{"formula": "GaP", "case": "N–N complex (N_P–N_P)", "xc": "HSE06", "E(0/1-) - E_VBM [eV]": 2.12, "E_CBM - E(0/1-) [eV]": 0.12}
{"formula": "GdMg2", "sg": "Fd-3m", "case": "Gd and Mg on each other's sites, charge: 0", "xc": "r2SCAN", "swap energy ΔE_swap for two nearby atoms [eV]": 0.83}
{"formula": "tetragonal SnZn₂O₄", "sg": "P4₁22, tetragonal", "case": "Sb incorporated on the Sn sublattice (Sb_Sn)", "xc": "HSE06", "E(1+/0) - E_VBM [eV]": 3.29, "E_CBM - E(1+/0) [eV]": 0.03}
{"formula": "orthorhombic HfCa₂O₄", "sg": "Pbam, orthorhombic", "case": "Hf antisite on the Ca site (Hf_Ca), at the allowed chemical potentials that minimize its formation energy", "xc": "r²SCAN with HSE06 band edges", "remark": "further charges may be stable", "E_f(q = +2, EF = E_VBM) [eV]": -7.78}
{"formula": "tetragonal YOF", "sg": "P4/nmm, tetragonal", "case": "Zr incorporated on the Y sublattice (Zr_Y)", "xc": "HSE06", "E(1+/0) - E_VBM [eV]": 5.11, "E_CBM - E(1+/0) [eV]": 1.53, "E(0/1-) - E_VBM [eV]": 5.73, "E_CBM - E(0/1-) [eV]": 0.91}
{"formula": "NaCl-type YSe", "case": "Se vacancy hopping, path: the easiest", "xc": "r²SCAN on a learned potential's paths", "migration barrier [eV]": 1.59}
{"formula": "Mn7C3", "sg": "Pnma", "measured": "volume = 9.46 Å³/atom (298 K, diffraction)", "xc": "r2SCAN", "volume per atom [Å³/atom]": 10}
{"formula": "NdAu2Ge2", "sg": "I4/mmm", "case": "(103) surface, ending in Au over Ge", "xc": "r2SCAN", "vacuum work function [eV]": 4.2}
{"formula": "Ba3Cr2WO9", "sg": "P63/mmc", "case": "(11-20) surface, ending in 2 O over O", "xc": "r²SCAN+U", "occupied surface-state energy referenced to the valence band top [eV]": 0.18, "bulk CBM minus lowest unoccupied surface-state energy [eV]": 0.28, "mean of the two principal surface stresses (tension positive) [N/m]": 0.3}
{"formula": "monoclinic Ti₈S₃(201̄) surface", "sg": "C2/m, monoclinic", "case": "top layer S, then Ti (out of TiS) and S", "xc": "r2SCAN", "vacuum work function [eV]": 3.8}
{"formula": "sinoite (Si₂ON₂)", "case": "Nb incorporated on the Si sublattice (Nb_Si)", "xc": "HSE06", "E(2-/3-) - E_VBM [eV]": 6.34, "E_CBM - E(2-/3-) [eV]": 0.25}
{"formula": "hexagonal TlTi₂C(0001) surface", "sg": "P6₃/mmc, hexagonal", "case": "top layer a half-occupied layer of Tl, then Ti", "xc": "r2SCAN", "mean of the two principal surface stresses (tension positive) [N/m]": 3.3}
{"formula": "monoclinic Pt₃YBa₄O₁₂(010) surface", "sg": "C2/m, monoclinic", "case": "top layer 2 O, then 2 O and Ba₄YPt₃O₄", "xc": "r2SCAN", "surface energy per unit area [J m-2]": 1.1}
{"formula": "α-Al₂O₃", "case": "Hf incorporated on the Al sublattice (Hf_Al)", "xc": "r2SCAN", "E(1+/0) - E_VBM [eV]": 5.95, "E(0/1-) - E_VBM [eV]": 6.73}
{"formula": "trigonal Sr₃Se₂S(101̄2) surface", "sg": "P3̄m1, trigonal", "case": "top layer Sr₃Se₂S, then Sr₃Se₂S, from the bulk band edges", "xc": "r²SCAN+rVV10", "E_vac − E_VBM [eV]": 4.8}
{"formula": "quaternary Heusler GaCoFeCr(100) surface", "case": "top layer FeCo, then CrGa", "xc": "r2SCAN", "vacuum work function [eV]": 4.0}